DFT results

compound & symmetry & functional & V/N [Å^3/atom] & experiment \\
\hline
sodium holmium sulfide NaHoS$_2$ & R$\bar{3}$m & DFT-r2SCAN & 22.3 & volume = 22.39 Å³/atom (293 K, diffraction) \\
W2IrPt & Pmm2 & DFT-r2SCAN & 15.0 & - \\
ordered Hf$_{0.5}$Ti$_{0.5}$Rh & Cmcm & DFT-r2SCAN & 16.1 & - \\
Mn$_2$CrP$_3$O$_{12}$ & C2/c & r2SCAN+U & 11.7 & - \\
Y$_2$RhPt intermetallic & P4/mmm & DFT-r2SCAN & 20.5 & - \\
thallium lead mercury chloride Tl$_2$PbHgCl$_6$ & R3 & r2SCAN+rVV10 & 30.1 & - \\
strontium actinium selenide SrAc$_2$Se$_4$ & I$\bar{4}$2d & r2SCAN+rVV10 & 29.0 & - \\
barium palladium copper antimonide BaPd$_4$CuSb$_2$ & R$\bar{3}$m & DFT-r2SCAN & 20.7 & - \\